## LaAgSTe (P2_1/c), (010)-plane biaxial strain: -0.8%
DFT (LDA) results
elastic strain energy: 1.123 meV atom⁻¹
mean in-plane stress (negative in compression): -0.944 GPa

## Pd3Ni3GeSi2 (P-6)
WC results
electronic density of states near the Fermi level (within about 0.2 eV): 0.247 states/eV per atom

## BaTeSe (Fmmm)
DFT-PBEsol results
electron effective mass: 0.35 m_0

## alumotantite (AlTaO4), (010)-plane biaxial strain: -0.5%
DFT-PBEsol results
V/N: 10.0 Å³ per atom
observed: unstrained AlTaO4 (Pbcn): volume = 10.06 Å³/atom (diffraction)